DFT results

We ran PBEsol on K2Na4BiAs [Pmm2, No. 25] (remark: without LO-TO splitting) and found that its top zone-centre optical mode is 200 1/cm.
We ran MACE-MPA-0 (machine-learned potential) on MgAg2SnTe4 [I-4] (remark: without LO-TO splitting) and found that its top zone-centre optical mode is 215 1/cm.
When Ba2MgH6 [P-3m1, No. 164] is calculated with PBEsol (remark: without LO-TO splitting), the top zone-centre optical mode is 1196 1/cm.
When CuTiP2 [P4/nmm] is calculated with PBEsol (remark: without LO-TO splitting), the top zone-centre optical mode is 370 1/cm.
When YRh2NiB [P4/mmm, No. 123] is calculated with PET-MAD-S 1.6 (machine-learned potential) (remark: without LO-TO splitting), the top zone-centre optical mode is 525 1/cm.
We ran WC on SrGa2Ge2 [P-3m1, No. 164] (remark: without LO-TO splitting) and found that its top zone-centre optical mode is 225 1/cm.
We ran PET-OMAD-S (machine-learned potential) on SrCaAu2P2 [P-3m1] (remark: without LO-TO splitting) and found that its top zone-centre optical mode is 248 1/cm.
We ran r²SCAN on AlTlP2 [I-42d, No. 122] (remark: without LO-TO splitting) and found that its top zone-centre optical mode is 444 1/cm.
We ran PBEsol on La2YO3 [P-3m1, No. 164] ((0001)-plane biaxial strain: +2.4%) (remark: without LO-TO splitting) and found that its top zone-centre optical mode is 363 1/cm.
When ScSn2 [Cmcm, No. 63] is calculated with r²SCAN (remark: without LO-TO splitting), the top zone-centre optical mode is 218 1/cm.
We ran SevenNet-0 (machine-learned potential) on C15 NbCo2 [Fd-3m, No. 227] (+3% [111] uniaxial strain, lateral dimensions fixed) (remark: without LO-TO splitting) and found that its top zone-centre optical mode is 272 1/cm.
We ran MACE-MPA-0 (machine-learned potential) on Rh3PtAl4 [Pmmm] (at 3 GPa) (remark: without LO-TO splitting) and found that its top zone-centre optical mode is 323 1/cm.
We ran PBEsol on Ga4BAs5 [I-4m2, No. 119] (uniaxial [100] strain of +1%) (remark: without LO-TO splitting) and found that its top zone-centre optical mode is 563 1/cm.
When Ba3Lu2O7 [I4/mmm, No. 139] (under biaxial strain of +2% in the (110) plane, other dimensions fixed) is calculated with MACE-MPA-0 (machine-learned potential) (remark: without LO-TO splitting), the top zone-centre optical mode is 496 1/cm.
When MgAg2SnSe4 [I-42m, No. 121] (under biaxial strain of +1% in the (100) plane, other dimensions fixed) is calculated with HSE06 (remark: without LO-TO splitting), the top zone-centre optical mode is 271 1/cm.
We ran PET-MAD-S 1.6 (machine-learned potential) on MgSnTe [F-43m] (remark: without LO-TO splitting) and found that its top zone-centre optical mode is 94 1/cm.
We ran r²SCAN on IrCu8 [I4/mmm, No. 139] (uniaxial [110] strain of +0.75%) (remark: without LO-TO splitting) and found that its top zone-centre optical mode is 241 1/cm.
When LaPtCuGa [R3m] is calculated with PBEsol (remark: without LO-TO splitting), the top zone-centre optical mode is 214 1/cm.
When GaNbO4 [C2/m, No. 12] ((010)-plane biaxial strain: +1.5%) is calculated with PET-MAD-S 1.6 (machine-learned potential) (remark: without LO-TO splitting), the top zone-centre optical mode is 867 1/cm.
We ran optB88-vdW on ordered K0.75Na0.25Cl [Cmmm, No. 65] (remark: without LO-TO splitting) and found that its top zone-centre optical mode is 193 1/cm.
We ran PET-MAD-S 1.6 (machine-learned potential) on ordered MgGe0.5Sn0.5 [I4/mmm, No. 139] (remark: without LO-TO splitting) and found that its top zone-centre optical mode is 235 1/cm.
When wurtzite CdS [P63mc, No. 186] is calculated with PET-OMat-S+D3(BJ) (machine-learned potential) (remark: without LO-TO splitting), the top zone-centre optical mode is 296 1/cm. Experiment gives CdS (F-43m) a highest zone-centre phonon of 246 cm⁻¹ (film, 4.1 nm, 100 K, in situ resonant Raman).
When MgV2O6 [C2/m] is calculated with PBEsol (remark: without LO-TO splitting), the top zone-centre optical mode is 1002 1/cm. In experiments on MgV2O6 (C2/m), the highest zone-centre phonon is 922 cm⁻¹ (monoclinic brannerite-type, powder, 300 K, Raman).
When RuCo2Ag [P3m1, No. 156] is calculated with r²SCAN (remark: without LO-TO splitting), the top zone-centre optical mode is 300 1/cm.